DFT results

Task: estimate the DFT-PBE result for double perovskite Ba₂CaOsO₆.
Answer: density of states within about 0.2 eV of the Fermi level 0.472 states/eV per atom, spin polarisation near the Fermi level 86.75 % and largest spin moment on one atom 0.841 μB

Task: estimate the DFT (LDA) result for CdMnTe₂ (P4/mmm, tetragonal) (remark: not the ground state).
Answer: net magnetic moment 1.18 μB per atom

Q: What does DFT-HSE06 give for Rb4GaTaF12 (P-3m1)?
A: The calculated band gap is 6.19 eV.

Task: estimate the optB88-vdW result for CuCd (Pm3̄m, cubic) (at the lattice parameters of CuZn) (remark: without LO-TO splitting).
Answer: highest zone-center phonon frequency 260 cm⁻¹

Task: estimate the DFT-PBE result for GaInPSb (Pmm2, orthorhombic) ((001) in-plane biaxial strain of +1%).
Answer: lattice constant a 4.296 Å, lattice constant b 4.359 Å, lattice constant c 6.067 Å, density 4.929 g/cm³, mean distance to the nearest neighbour 2.570 Å and shortest distance from Ga to its first shell of neighbours 2.498 Å

Task: estimate the PW91 result for HfZrV₄N₆ (C2/m, monoclinic).
Answer: volume 10.1 Å³ per atom

Task: estimate the DFT-PBE result for SrZrNi₂Sb₂ (R3m, rhombohedral).
Answer: volume 22.5 Å³ per atom

Task: estimate the DFT-PBE result for LaYTe6 (Amm2) (+2.4% biaxial strain in the (001) plane, other dimensions held) (remark: doubtful).
Answer: density of states within about 0.2 eV of the Fermi level 0.318 states/eV per atom

Q: What does DFT-PBEsol give for CdZn₂Te₃ (Cm, monoclinic) (ordered Cm structure with 39% unlike-atom pairs) (remark: doubtful: it includes the strain energy of another functional's geometry)?
A: The energy relative to the Cm order with 44% unlike pairs is -2.470 meV/atom.

Q: What does DFT-HSE06 give for ordered Hf₀.₅Ti₀.₅O₂ (I4̄m2, tetragonal) (+2% [001] uniaxial strain)?
A: The calculated smallest direct gap is 4.031 eV.

Task: estimate the WC result for AlCo (Pm3̄m, cubic) (at the lattice parameters of TiCo).
Answer: density of states within about 0.2 eV of the Fermi level 0.661 states/eV per atom, mean Fermi velocity 2.645 10⁵ m/s and largest spin moment on one atom 0.000 μB

Task: estimate the DFT-PBE result for Na₃Ag₂F₅ (Immm, orthorhombic) (+2% [001] uniaxial strain).
Answer: lattice constant a 3.347 Å, lattice constant b 4.827 Å, lattice constant c 17.80 Å, density 4.384 g/cm³, mean distance to the nearest neighbour 2.374 Å and shortest distance from Na to its first shell of neighbours 2.313 Å

Q: What does PET-OMat-S (machine-learned potential) give for WSiC₂ (P3m1, trigonal) (ordered P3m1 structure with 38% unlike-atom pairs)?
A: The bulk modulus is 216 GPa.

Task: estimate the DFT-PBEsol result for NbMoN2 (P-3m1) (-1.5% uniaxial strain along [0001]).
Answer: density of states within about 0.2 eV of the Fermi level 0.381 states/eV per atom, mean Fermi velocity 6.213 10⁵ m/s, energy relative to the unstrained cell 5.452 meV/atom and uniaxial stress, positive in tension -11.11 GPa

Q: What does DFT-PBE give for TiIrO₄ (Cmmm, orthorhombic) (+1% [001] uniaxial strain)?
A: The density of states within about 0.2 eV of the Fermi level is 0.378 states/eV per atom.

Q: What does DFT-PBEsol give for cubic perovskite SrNbO3 (Pm-3m) (+1.6% uniaxial strain along [111])?
A: The volume is 13.0 Å³ per atom.
Experiment gives unstrained SrNbO3 (Pnma) a volume of 13.07 Å³/atom (diffraction).

Task: estimate the LDA+U result for manganese dichloride (MnCl₂) (C2/m, monoclinic).
Answer: largest spin moment on one atom 4.567 μB

Task: estimate the DFT (LDA) result for litharge (plumbous oxide) ((001) in-plane biaxial strain of -1%).
Answer: calculated band gap 0.89 eV
Experiment gives unstrained PbO (tetragonal alpha-PbO, P4/nmm) a band gap of 1.9 eV (optical measurement).

Q: What does HSE06@PBE give for MgPbC₂N₄ (C2/m, monoclinic)?
A: The calculated band gap is 1.60 eV.

Task: estimate the PET-OMat-S (machine-learned potential) result for Sc₅N₃P₂ (R3̄m, rhombohedral).
Answer: formation energy -1.63 eV per atom

Task: estimate the PET-OMat-S (machine-learned potential) result for Pb₃HgTe₄ (R3̄m, rhombohedral).
Answer: formation energy -0.29 eV per atom

Q: What does DFT-PBE give for corundum-type dirhodium trioxide ((0001) in-plane biaxial strain of +3%)?
A: The strain normal to the (0001) plane is -3.552 %.

Q: What does DFT-PBEsol give for Ga₃N₂Sb (P3m1, trigonal)?
A: The density is 6.214 g/cm³, the mean distance to the nearest neighbour is 2.078 Å, the lattice constant a is 3.161 Å, the lattice constant c is 11.09 Å and the mean distance from the N site to its 4 nearest neighbours is 1.949 Å.

Q: What does DFT (LDA) give for a 2D slab of Hf₂TiS₆?
A: The ionization potential is 6.21 eV.